Within BEEF-vdW, the (11-20) surface of CaLa2Ir (R-3m) (4.1 Å film) is found to have a computed band gap of 0.00 eV. Within PBEsol, the monoclinic Ge4S2SeTe (010) surface (P2_1/m, #11) (7.8 Å slab) is found to have an electron affinity of 4.16 eV. Within r2SCAN, tetragonal CrW8 (I4/mmm, #139) is found to have a density of states within about 0.2 eV of the Fermi level of 0.431 states/eV per atom. The (110) surface of TaNbSi (Fmmm) (8.8 Å film) was studied in optB88-vdW, where its density of states within about 0.2 eV of the Fermi level equals 0.749 states/eV per atom. Within PBEsol, the (100) surface of Pt4NiGa (Cmmm) (7.8 Å film) is found to have a density of states within about 0.2 eV of the Fermi level of 0.988 states/eV per atom, a spin polarisation near the Fermi level of -11.19 % and a largest spin moment on one atom of 0.521 μB. Within PBEsol, a Pt-on-Au substitution (Pt(Au)) in tetragonal Ga3AuSc4 (P4/mmm, #123) (substitution level 1/4) is found to have a substitution energy of -0.85 eV. orthorhombic In2CuCa (Cmcm, #63) was studied in PBEsol, where its volume equals 21.5 Å³ per atom. When it is measured, the volume is 22.09 Å³/atom (diffraction). the orthorhombic RhSr2BaO5 (010) surface (Immm, #71) (5.9 Å slab) was studied in HSE06 (remark: doubtful), where its electron affinity equals 2.92 eV. A neutral vacancy on the Zn sublattice (V(Zn)) (site 2 of 4) in trigonal Zn8Zr3Hf (P3m1, #156) (periodic cell with 36 atoms) was studied in HSE06, where its density of states within about 0.4 eV of the Fermi level equals 0.744 states/eV per atom. Within SOGGA, the (010) surface of CaBi2O4 (Fdd2) (14.9 Å film) is found to have an electron affinity of 2.68 eV. Within r2SCAN, W substituting for Au in δ-AuSn (P63/mmc) (1 in 16) is found to have a substitution energy of 2.46 eV. I substituting for Se (3-fold site) in Rh4InSe8 (F-43m) (3.12% I) was studied in PBEsol, where its density of states within about 0.4 eV of the Fermi level equals 0.521 states/eV per atom. Within rVV10, an isolated sheet of monoclinic HfSeTe (C2/m, #12) (number of layers: 1) is found to have a density of states within about 0.2 eV of the Fermi level of 0.145 states/eV per atom. Within HSE06, the (11-20) surface of ScAgGe (P-6m2) (6.5 Å film) is found to have a work function of 4.23 eV. the orthorhombic MnRbCs2O4 (100) surface (Imm2, #44) (9.4 Å slab) was studied in r²SCAN+rVV10, where its ionization potential equals 3.07 eV. Within r2SCAN, tetragonal CuCo2Ta3 (P4/mmm, #123) is found to have a density of states within about 0.4 eV of the Fermi level of 0.948 states/eV per atom.